Calculated properties

With DFT (PBEsol), we obtain for a nanosheet of MoReTe4 (+2.4% uniaxial strain along a shortest lattice vector) an E_vac − E_F of 4.4 eV. Calculations on hcp Au (space group P63/mmc) with optB88-vdW yield an average DOS within approximately ±0.2 eV of the Fermi level of 0.306 states/eV per atom and an average Fermi velocity of 12.89 10⁵ m/s. With PET-OMat-S+D3(BJ) (machine-learned potential), we obtain for 1T-HfS2 (+1% uniaxial strain along [11-20]) an average volume per atom of 22 Å³ per atom. With PET-MAD-S 1.6 (machine-learned potential), we obtain for ZrTi2PdSi4 (space group Pm) (-3% uniaxial strain along [010]) an average volume per atom of 16 Å³ per atom. With DFT (PBEsol), we obtain for SMoO6 (space group P21/m) an average distance from the S site to its 5 nearest neighbors of 1.633 Å. Calculations on HfZrSSe3 (space group P3m1) (-1.5% biaxial strain in the (0001) plane) with PBE+D3(BJ) yield a lattice constant a of 3.645 Å, a c-axis lattice parameter of 12.03 Å, a mass density of 6.465 g/cm³, an average distance from each atom to its closest neighbor of 2.621 Å, a shortest center-to-vertex distance in the Hf coordination polyhedron of 2.652 Å and a d_max from Hf to its first coordination shell of 2.652 Å. With WC, we obtain for Hf2Ti2CN3 (space group Pmm2) (+5.4% shear strain between [010] and [001]) an average DOS within approximately ±0.2 eV of the Fermi level of 0.357 states/eV per atom. Calculations on NiAg3 (space group P4/mmm) (-1% uniaxial strain along [110]) with LAK (remark: doubtful) yield an average DOS within approximately ±0.2 eV of the Fermi level of 0.490 states/eV per atom. With DFT (PBE), we obtain for PtNi7Si8 (space group Cm) (+1.5% uniaxial strain along [010]) a d_max from Pt to its first coordination shell of 2.763 Å and a mean transverse strain ε_trans of -0.569 %. With PET-OMAD-S (machine-learned potential), we obtain for BaMgSi (space group P4/nmm) an average volume per atom of 27 Å³ per atom. When it is measured, the volume is 27.88 Å³/atom (diffraction). With optB88-vdW, we obtain for Mg2Cd2O3S (space group P4/mmm) a harmonic average of the effective mass of holes over crystal directions of 0.581 m0. With DFT (PBEsol), we obtain for CSi3 (space group R3m) an average volume per atom of 14 Å³ per atom.